Calculated properties

Within r²SCAN+rVV10, tetragonal ordered Mg0.25Cd0.25Zn0.5Te (space group I-4, #82) is found to have a theoretical band-gap energy of 1.9 eV.
Within r2SCAN, Mg3Au (space group P-3c1) is found to have a theoretical band-gap energy of 0.0 eV.
Within r²SCAN0, CuSi23O48 (space group C2) is found to have a theoretical band-gap energy of 3.3 eV.
Within HSE06, tetragonal Al2GeSe (space group P-4m2, #115) is found to have a theoretical band-gap energy of 1.2 eV.
tetragonal La2Zn7Al (space group P-4m2, #115) was studied in r2SCAN, where its theoretical band-gap energy equals 0.0 eV.
orthorhombic Cs2Ag2ZrTe4 (space group C222, #21) was studied in DD-r²SCANH with spin-orbit coupling, where its theoretical band-gap energy equals 2.4 eV.
Within HSE06, rhombohedral Gd6WO12 (space group R-3, #148) is found to have a theoretical band-gap energy of 4.3 eV.
monoclinic Pm2SeO6 (space group P21/c, #14) was studied in HSE06 (remark: 4f levels left out), where its theoretical band-gap energy equals 4.8 eV.
orthorhombic Zr5Si4 (space group Pnma, #62) was studied in r2SCAN, where its theoretical band-gap energy equals 0.0 eV.
Within HSE06, monoclinic ordered Ba0.2Sr0.8O (space group C2/m, #12) is found to have a theoretical band-gap energy of 4.4 eV.
Within r2SCAN, tetragonal Zr5N4 (space group I4/m, #87) is found to have a theoretical band-gap energy of 0.0 eV.
low-temperature Ru2Ge3 was studied in HSE06, where its theoretical band-gap energy equals 0.9 eV. Experiment gives it a band gap of 0.52 eV (low-temperature, thermal gap).
hexagonal CaRh6GeSb3 (space group P-6m2, #187) was studied in r2SCAN, where its theoretical band-gap energy equals 0.0 eV.
Within r2SCAN, triclinic ordered BaIn0.0625Al1.9375O4 (space group P1, #1) is found to have a theoretical band-gap energy of 4.5 eV.
Within r²SCANh, La12BiSb3O28 (space group C2/m) is found to have a theoretical band-gap energy of 3.5 eV.
monoclinic SrGa2O(BO3)2 (space group Cm, #8) was studied in HSE06, where its theoretical band-gap energy equals 5.8 eV.
Within HSEsol, orthorhombic CsHgSbSe3 (space group Cmc21, #36) is found to have a theoretical band-gap energy of 1.5 eV. Experiment gives CsHgSbSe3 (Cmcm) a band gap of 1.6 eV (powder, diffuse reflectance).
cubic ordered BaZr0.875Ti0.125O3 (space group Pm-3m, #221) was studied in r²SCAN0, where its theoretical band-gap energy equals 5.4 eV.
C15 LaPt2 was studied in r2SCAN, where its theoretical band-gap energy equals 0.0 eV. Measurements on it find a band gap of 0 eV (a metal, no gap).
orthorhombic Sm3Cu4Ge4 (space group Immm, #71) was studied in r2SCAN (remark: 4f levels left out), where its theoretical band-gap energy equals 0.0 eV.
monoclinic AgCuCdSiS4 (space group Pc, #7) was studied in DD-r²SCANH with spin-orbit coupling, where its theoretical band-gap energy equals 2.5 eV.
Within HSE06, monoclinic Ba2Cd(BO3)2 (space group C2/m, #12) is found to have a theoretical band-gap energy of 5.0 eV.
Within HSE06, orthorhombic Mo3N2 (space group Fddd, #70) is found to have a theoretical band-gap energy of 0.0 eV.
Within HSE06, tetragonal Sr2OSe (space group P4/nmm, #129) is found to have a theoretical band-gap energy of 3.4 eV.